Computed values

crystal; symmetry; case; measured; functional; result
Fe9Ge; C2/m; no spin; -; GGA-PBEsol; calculated band gap 0.0 eV
Ag5Tl3; C2/m; on the lattice of Ag5Al3; -; GGA-PBEsol; density of states within about 0.2 eV of the Fermi level 0.254 states/eV per atom
Y3Cu4Ge4; Immm; +3% uniaxial strain along [001]; -; GGA-PBEsol; "energy relative to the unstrained cell 9.001 meV/atom; uniaxial stress, positive in tension 5.418 GPa"
Al2O3 (alumina); Pbca; -; Al2O3 (α, R-3c): band gap 8.8 eV (direct); HSE06 hybrid DFT; calculated band gap 7.7 eV
Fe9Al8In4; P1; +2.25% biaxial strain in the (100) plane, other dimensions held; -; r2SCAN meta-GGA; "density of states within about 0.4 eV of the Fermi level 0.425 states/eV per atom; spin polarisation near the Fermi level -39.52 %; largest spin moment on one atom 2.648 μB; energy relative to the unstrained cell 11.56 meV/atom; mean in-plane stress, positive in tension 4.944 GPa"
K2BaMnV2O8; P-3m1; +1% biaxial strain in the (11-20) plane; unstrained K2BaMnV2O8 (P-3m1): volume 15.02 Å³/atom (293 K, diffraction); r2SCAN meta-GGA; volume 15 Å³/atom
Sr3Al3Ge2TaO14; P321; -; -; WC; electron effective mass 0.46 m_e
Pb2GeMgTe4; Cmmm; at 2 GPa; -; r2SCAN meta-GGA; "lattice constant a 8.778 Å; lattice constant b 12.40 Å; lattice constant c 4.405 Å; density 7.079 g/cm³; mean distance to the nearest neighbour 3.086 Å; shortest distance from Pb to its first shell of neighbours 3.099 Å"
PdSnTeSe3; P21; -1% uniaxial strain along [010]; -; GGA-PBEsol; volume 25 Å³/atom
MgPd5Al4; P4/mmm; -3% biaxial strain in the (100) plane; -; HSE06 hybrid DFT; calculated band gap 0.0 eV
TiCo4Al5; P4/mmm; -; -; DFT-LDA; density of states within about 0.2 eV of the Fermi level 0.465 states/eV per atom
Ta3P4; Immm; -; -; PET-OMat-S (machine-learned potential); "shear modulus (Hill average) 96.01 GPa; Young's modulus (Hill average) 243.1 GPa; Poisson's ratio (Hill average) 0.266; longitudinal speed of sound in a polycrystal 5.444 km/s; transverse speed of sound in a polycrystal 3.074 km/s; elastic Debye temperature 407.7 K"
Al2Se3 (aluminum selenide); Pna21; at 6 GPa; Al2Se3 (wurtzite, P63mc) at ambient pressure: band gap 3.1 eV (298 K); evGW0@PBEsol; calculated smallest direct gap 1.596 eV
La2Co4GeSb3; P-4m2; -; -; mBEEF; volume 19 Å³/atom
PdAuCu3; C2/c; -; -; PET-MAD-S 1.6 (machine-learned potential); bulk modulus 141 GPa
TaMoN; P4/nmm; -1% uniaxial strain along [001]; -; r2SCAN meta-GGA; mean transverse strain 0.241 %